compound & symmetry & system & method & remark & mean atomic volume [Å³/atom] & observed \\
\hline
Sr$_{2}$CaTe$_{3}$ & P$\bar{3}$m1, trigonal & - & PET-OMAD-S (machine-learned potential) & - & 34.3 & - \\
Si$_{3}$C$_{2}$ & Cm, monoclinic & -1.6% isotropic strain within the (001) plane & MEAM (force field) & doubtful: it relaxed to a cell whose proportions differ from the given one's by over 8% & 11.4 & - \\
LuFCl$_{2}$ & C2/c, monoclinic & - & PET-MAD-S 1.6 (machine-learned potential) & - & 19.5 & - \\
moganite (silicon(IV) oxide) & - & - & HSE06 & - & 13.5 & volume 12.67 Å³/atom (298 K, diffraction) \\
Sr$_{3}$SSe$_{2}$ & P$\bar{3}$m1, trigonal & under an applied pressure of 2 GPa & r²SCAN & - & 28.6 & - \\
Sc2PbSnO6 & R-3 & - & PBEsol & - & 14.0 & - \\
monoclinic nitrogen(IV) oxide & - & under an applied pressure of 6 GPa & r2SCAN+D3(BJ) & - & 10.1 & NO2 (P21/c) at ambient pressure: volume 13.54 Å³/atom (228 K, diffraction) \\
Hf$_{4}$C$_{2}$SbP & P$\bar{6}$m2, hexagonal & - & HISS & - & 16.1 & - \\
ScWV$_{4}$ & F$\bar{4}$3m, cubic & - & HSE12 & - & 14.8 & - \\
BaBiO$_{3}$ (barium bismuth oxide) & R3, rhombohedral & - & MS0 & - & 18.3 & BaBiO3 (C2/m): volume 16.42 Å³/atom (diffraction) \\
ordered Ga$_{0.25}$Al$_{0.75}$ & Cmmm, orthorhombic & - & PBEsol & - & 16.4 & - \\
In$_{2}$B$_{2}$AsSb$_{3}$ & P$\bar{4}$m2, tetragonal & - & MS1 & - & 24.4 & - \\
PdNiP & P$\bar{6}$2m, hexagonal & - & SCAN+rVV10 & - & 12.2 & - \\
Li4Sr3Sn2N6 & C2/m & - & HSE06 & - & 14.4 & - \\
RbCaSbI$_{6}$ & P312, trigonal & -0.75% isotropic strain within the (0001) plane & SG4 & - & 48.8 & - \\
AsSeI & P3m1, trigonal & - & rev-vdW-DF2 & - & 28.6 & AsSeI (P21/c): volume 30.09 Å³/atom (diffraction) \\